rhombohedral Ag3SbSe3 in R3c; PBE; volume 26 Å³ per atom
orthorhombic YTaO4 in Cmmm; PBE; calculated smallest direct gap 2.687 eV; vs measured: YTaO4 (C2/c): optical gap = 5.0 eV (single crystal, absorption edge from Tauc plots of polarized transmittance)
tetragonal RuIn3 in P42/mnm, uniaxial strain ∥ [001]: +3%; PET-OMAD-S (machine-learned potential); energy relative to the unstrained cell 4.612 meV/atom; uniaxial stress, positive in tension 2.253 GPa
cubic ordered AgBr0.75Cl0.25 in Pm-3m; PBE; lowest optical phonon at the zone centre (negative if imaginary) 25.82 cm⁻¹
SnGe in P63/mmc; PBEsol; density of states at the Fermi level 0.572 states/eV per atom; energy relative to the zinc blende structure 120.3 meV/atom
hexagonal ZrN in P63/mmc; PBEsol; density 7.415 g/cm³; mean distance to the nearest neighbour 2.277 Å; lattice constant a 3.163 Å; lattice constant c 5.441 Å; mean distance from the Zr site to its 6 nearest neighbours 2.277 Å; vs measured: ZrN (Fm-3m): density = 7.32 g/cm³ (theoretical density)
hexagonal ordered Cs0.5Rb0.5MgF3 in P-6m2; HSE06@PBE; calculated smallest direct gap 8.554 eV
Ti4CN3 in Pmmm, -2% biaxial strain in the (010) plane; LDA; density of states within about 0.2 eV of the Fermi level 0.365 states/eV per atom; energy relative to the unstrained cell 17.61 meV/atom; mean in-plane stress, positive in tension -15.63 GPa
Cd4SSe3 in Pmmm; PBEsol; volume 22 Å³ per atom
cubic SrRuO3 in Pm-3m; PBEsol; magnetic moment 0.3 μB per atom; vs measured: SrRuO3 (orthorhombic): saturation moment per atom = 0.28 μB (low temperature)
trigonal GaAl2N3 in P3m1, P3m1 chemical order, 33% hetero-pairs; HSE06 (remark: doubtful: it includes the strain energy of another functional's geometry); energy relative to the P3m1 order with 17% unlike pairs 0.635 meV/atom
tetragonal Li2FeTe2 in P-4m2, non-spin-polarized; HSE06; calculated band gap 0.0 eV